{"compound": "rhombohedral ordered Mg₀.₈Cd₀.₂S", "space_group": "R3m", "method": "DFT-PBE", "formation enthalpy [eV/atom]": -1.26}
{"compound": "MnTe", "space_group": "P63/mmc", "system": "+1.2% biaxial strain in the (0001) plane", "method": "WC", "N(E) within ~0.2 eV of E_F [states/eV per atom]": 1.146, "avg. Fermi velocity v_F [10⁵ m/s]": 2.392, "spin polarisation near the Fermi level [%]": -37.17, "highest spin moment of any atom [μ_B]": 2.065, "expt.": "unstrained MnTe (hexagonal NiAs type, P63/mmc): ordered moment 4.8 μB (for Mn, neutron diffraction)"}
{"compound": "monoclinic WMoS₂Se₂", "space_group": "Pm", "system": "(001) biaxial strain, ε_∥ = +2%, ε_⊥ = 0", "method": "rev-vdW-DF2", "electron effective mass m* [m_e]": 0.72}
{"compound": "AsSbSeTe₂", "system": "atomically thin sheet, in-plane strain: +6%, biaxial", "method": "hybrid DFT (HSE06)", "calculated electronic band gap [eV]": 0.46}
{"compound": "tetragonal LaSi₂TaO₈", "space_group": "I4̄m2", "method": "DFT-PBEsol", "calculated E_g (direct) [eV]": 3.042}
{"compound": "monoclinic WMoGe₂Si₂", "space_group": "Cm", "method": "DFT-PBE", "N(E) within ~0.4 eV of E_F [states/eV per atom]": 0.205}
{"compound": "tetragonal MgNb₂S₆", "space_group": "P4₂/mnm", "method": "SevenNet-0 (machine-learned potential)", "lowest Γ-point phonon frequency excluding acoustic modes (imaginary reported as negative) [cm-1]": -102.9}
{"compound": "orthorhombic Sn₃Ge₃Se₃TeS₂", "space_group": "Amm2", "system": "at 0.5 gigapascals", "method": "DFT-PBEsol", "cell volume per atom [Å³/atom]": 23.8}
{"compound": "Al2PAs", "space_group": "P3m1", "method": "DFT-PBE", "cell volume per atom [Å³/atom]": 22.2}
{"compound": "tetragonal Cu₄GaTaO₈", "space_group": "I4̄m2", "method": "DFT (r2SCAN)", "highest spin moment of any atom [μ_B]": 0.671}
{"compound": "tetragonal Rb₂Mg₂SbBi", "space_group": "P4mm", "method": "DFT-PBE", "cell volume per atom [Å³/atom]": 35.9}
{"compound": "rhombohedral ordered Ge₀.₄Si₀.₆", "space_group": "R3m", "method": "DFT-PBEsol", "cell volume per atom [Å³/atom]": 21.0}
{"compound": "GaAl3O6", "space_group": "R-3", "system": "R-3 order with 12% unlike pairs", "method": "PBE0@PBE", "calculated electronic band gap [eV]": 7.45, "expt.": "GaAl3O6 (alloy, R-3c): band gap 7.88 eV (film, XPS energy-loss onset)"}
{"compound": "orthorhombic Ba₂SrV₆O₁₈", "space_group": "C222", "method": "PBE+U", "cell volume per atom [Å³/atom]": 16.2}
{"compound": "orthorhombic Te₂Nb₂O₉", "space_group": "Fdd2", "method": "DFT (r2SCAN)", "electron effective mass m* [m_e]": 1.15}
{"compound": "rhombohedral MoSn₃S₈", "space_group": "R3̄m", "method": "DFT-PBEsol", "N(E) within ~0.4 eV of E_F [states/eV per atom]": 0.482}
{"compound": "W3VS4Se4", "space_group": "P-6m2", "method": "PBE+D3(BJ)", "ρ [g/cc]": 7.911, "mean nearest-neighbour (NN) spacing [angstrom]": 2.457, "cell length a [angstrom]": 3.216, "unit cell dimension c [angstrom]": 24.52, "average nearest-neighbor distance at the 6-coordinate V site [angstrom]": 2.360}
{"compound": "rhombohedral MnCoC₂O₆", "space_group": "R3̄", "system": "-2.25% (0001) biaxial strain", "method": "AM05", "highest spin moment of any atom [μ_B]": 4.097}
{"compound": "rhombohedral Fe₃PtNi₃", "space_group": "R3m", "system": "-2.4% (0001) biaxial strain", "method": "DFT-PBE", "remark": "doubtful", "strain-induced change in total energy [meV atom⁻¹]": 18.57}
{"compound": "cubic Ba₂ZrPbO₆", "space_group": "Fm3̄m", "system": "in the Ba₂ZrTiO₆ lattice", "method": "GW (G0W0 from PBE)", "calculated electronic band gap [eV]": 4.20}
{"compound": "Bi₃SbTe₆", "system": "atomically thin sheet, in-plane strain: +1.6%, biaxial", "method": "DFT (r2SCAN)", "conduction band minimum below the vacuum level [eV]": 4.60}
{"compound": "tetragonal Ge₃C", "space_group": "P4̄m2", "method": "revPBE", "formation enthalpy [eV/atom]": 0.58}
{"compound": "cubic niobium monocarbide", "method": "DFT-PBEsol", "N(E) within ~0.2 eV of E_F [states/eV per atom]": 0.361, "avg. Fermi velocity v_F [10⁵ m/s]": 8.207, "G_Hill [GPa]": 213.7, "Hill-averaged Young's modulus [GPa]": 525.0, "C11 [GPa]": 718.9, "C12 [GPa]": 123.5, "expt.": "shear modulus 188 GPa (B1, 300 K), Young's modulus 580 GPa, C11 620 GPa (rock salt, single crystal), C12 200 GPa (rock salt, single crystal)"}
{"compound": "Mo2S3Se", "system": "sheet, -0.75% uniaxial strain along a shortest lattice vector", "method": "DFT (r2SCAN)", "remark": "doubtful", "ionisation energy [eV]": 5.76}